We ran PW91 on TiCoGe2Si2 (space group R3m, rhombohedral) and found that its volume is 16 Å³/atom.

When Ti3Pt (space group Pm-3n) is calculated with PBE, the volume is 16 Å³/atom. Measurements on it find a volume of 15.91 Å³/atom (diffraction).

When ordered Ga0.25Al0.75N (space group P-43m, cubic) (under biaxial strain of -2% in the (001) plane) is calculated with r2SCAN, the volume is 10 Å³/atom.

We ran PBE on Sr3SSe2 (space group P-6m2, hexagonal) and found that its elastic constant C13 is 22.69 GPa, its elastic constant C33 is 92.14 GPa and its elastic constant C44 is 25.27 GPa.

We ran PBEsol on B6N5As (space group Cm) and found that its transverse speed of sound in a polycrystal is 7.979 km/s and its elastic Debye temperature is 1363 K.

When AuSbV2O7 (space group C2, monoclinic) (+3% biaxial (001) strain at constant perpendicular cell length) is calculated with LDA+U (remark: doubtful), the mean electron mass is 2.12 m_e.

When the strontium aluminum titanium oxide SrAl2TiO6 (space group R32, rhombohedral) (at p = 2.5 GPa) is calculated with rigid-ion Morse (force field), the volume is 10 Å³/atom.

We ran optB88-vdW on MnB2 (space group P6/mmm) (-3.6% biaxial strain in the (11-20) plane) (remark: not the ground state) and found that its density of states within about 0.2 eV of the Fermi level is 0.317 states/eV per atom, its mean Fermi velocity is 4.997 10⁵ m/s, its spin polarisation near the Fermi level is -2.08 % and its largest spin moment on one atom is 1.664 μB. In experiments on unstrained MnB2 (P6/mmm), the ordered moment is 2.6 μB (for Mn, 77 K).